Computed values

PET-OMat-S (machine-learned potential) run on cubic Bi1 Li1 Sn1 (No. 216) finished: volume = 32.4 Å³ per atom
PBE+D3(BJ) run on monoclinic Bi2 O4 Rb1 Tl1 (No. 5), +2% uniaxial strain along [100], other dimensions held (remark: doubtful) finished: hole mass (harmonic mean over directions) = 2.022 m_e
DFT (PBE) run on tetragonal B2 Mn5 Pd5 (No. 82) finished: magnetic moment = 0.00 μB per atom
optB86b-vdW run on tetragonal Fe1 Mn1 Pd6 (No. 123), on the lattice of MnFeNi6 finished: magnetic moment = 0.96 μB per atom
PW91 run on monoclinic Mo1 Nb1 Sc1 V1 (No. 6), +0.75% uniaxial strain along [100] finished: density of states within about 0.2 eV of the Fermi level = 1.290 states/eV per atom, mean Fermi velocity = 2.824 10⁵ m/s
HSEsol run on orthorhombic Nb1 O4 Sb1 (No. 65), at 12 GPa finished: calculated smallest direct gap = 0.472 eV; vs experiment: Nb1 O4 Sb1 (Pna21) at ambient pressure: band gap = 3.1 eV (powder)
MACE-MPA-0 (machine-learned potential) run on monoclinic Al2 As1 Ga1 Sb2 (No. 8) finished: bulk modulus = 54 GPa
DFT-LDA run on Bi3SbS3Te3 (R3m), -1% uniaxial strain along [1-100] finished: calculated smallest direct gap = 0.449 eV
DFT-LDA run on tetragonal N2 Te1 Th2 (No. 139) finished: lowest optical phonon at the zone centre (negative if imaginary) = 71.58 cm⁻¹, mean electronic relative permittivity = 10.22, long-wavelength refractive index (mean over directions) = 3.197, birefringence (extraordinary less ordinary index) = -0.307
PBE+D3(BJ) run on orthorhombic GeF2 (germanium difluoride) (No. 62), +1.5% biaxial strain in the (001) plane, other dimensions held (remark: doubtful) finished: hole mass (harmonic mean over directions) = 5.874 m_e
DFT (PBE) run on monoclinic Pt2 S7 Se1 Sn2 (No. 8), -1% uniaxial strain along [010] finished: lattice constant a = 12.69 Å, lattice constant b = 7.215 Å, lattice constant c = 7.446 Å, density = 5.541 g/cm³, mean distance to the nearest neighbour = 2.444 Å, shortest distance from Sn to its first shell of neighbours = 2.578 Å
DFT (PBE) run on monoclinic Ba4 Ga1 O8 Ta1 (No. 12), +3.6% uniaxial strain along [100] finished: lattice constant a = 14.56 Å, lattice constant b = 4.062 Å, lattice constant c = 8.234 Å, density = 6.642 g/cm³, mean distance to the nearest neighbour = 2.245 Å, shortest distance from Ba to its first shell of neighbours = 2.763 Å
DFT (PBE) run on NiAs-type scandium monotelluride (No. 194) finished: volume = 25.7 Å³ per atom
DFT (PBEsol) run on orthorhombic Ga1 In2 Se1 Te2 (No. 71), at 1 GPa finished: density of states within about 0.2 eV of the Fermi level = 0.349 states/eV per atom
SevenNet-l3i5+D3(BJ) (machine-learned potential) run on monoclinic Al3 As4 In5 P4 (No. 8) (remark: without LO-TO splitting) finished: highest zone-center phonon = 401 cm⁻¹
r2SCAN meta-GGA run on rhombohedral In1 N6 Sc5 (No. 146), on the lattice of InGa5N6 finished: calculated smallest direct gap = 3.861 eV
SCAN run on trigonal Al2 Ca1 Si2 (No. 164) finished: volume = 21.0 Å³ per atom; vs experiment: volume = 21.11 Å³/atom (diffraction)
PBE+D3(BJ) run on trigonal tellurium, at 0.5 GPa finished: change in volume = -1.392 %
MACE-MPA-0 (machine-learned potential) run on rhombohedral Ag1 Co2 Cu3 Sb2 (No. 160) finished: shear modulus (Hill average) = 21.26 GPa, Young's modulus (Hill average) = 58.52 GPa, elastic constant C11 = 134.0 GPa, elastic constant C12 = 85.15 GPa, elastic constant C13 = 59.28 GPa, elastic constant C33 = 80.26 GPa
rev-vdW-DF2 run on monoclinic Mo1 Se4 Sn1 (No. 10) finished: volume = 23.5 Å³ per atom
RPBE run on δ-LiV2O5 finished: density of states within about 0.4 eV of the Fermi level = 0.254 states/eV per atom
DFT (PBEsol) run on orthorhombic ZnGa2S4 (zinc thiogallate) (No. 40) finished: formation energy = -0.74 eV per atom
DFT (PBEsol) run on orthorhombic ordered Ge0.625Si0.375 (No. 25), -0.75% uniaxial strain along [100] finished: volume = 21.7 Å³ per atom
PET-MAD-S 1.6 (machine-learned potential) run on trigonal Al2 Ga1 Sb3 (No. 156) finished: bulk modulus = 51 GPa
r2SCAN meta-GGA run on tetragonal LaSi2 (lanthanum disilicide) (No. 139) finished: formation energy = -0.28 eV per atom; vs experiment: LaSi2 (I41/amd): formation enthalpy = -44.4 kcal/mol (298 K)
DFT (PBE) run on wurtzite magnesium oxide, -2% biaxial strain in the (10-10) plane finished: lowest optical phonon at the zone centre (negative if imaginary) = 188.4 cm⁻¹, mean electronic relative permittivity = 2.974; vs experiment: unstrained MgO (rocksalt, Fm-3m): electronic permittivity = 2.95 (single crystal, 295 K, infrared reflectance)
LDA (VWN) run on WMoIrPt (Pmm2) finished: density of states within about 0.2 eV of the Fermi level = 0.514 states/eV per atom, mean Fermi velocity = 5.330 10⁵ m/s
DFT (PBE) run on orthorhombic InPO4 (indium phosphate) (No. 65) finished: electron effective mass = 0.22 electron masses
DFT (PBEsol) run on NaAg4Sb2 (R-3m), +1.5% uniaxial strain along [1-100] finished: mean transverse strain = -0.664 %
r2SCAN meta-GGA run on chalcopyrite MgSiN2 (I-42d) finished: volume = 10.5 Å³ per atom
SCAN run on hexagonal Co2Ge (P63/mmc) (remark: doubtful: it includes the strain energy of another functional's geometry) finished: formation energy = 0.01 eV per atom
DFT (PBE) run on orthorhombic Si4 Ti2 V1 W1 (No. 25), -1.5% biaxial strain in the (001) plane finished: lattice constant a = 3.077 Å, lattice constant b = 7.771 Å, lattice constant c = 4.788 Å, density = 6.423 g/cm³, mean distance to the nearest neighbour = 2.548 Å, shortest distance from Si to its first shell of neighbours = 2.506 Å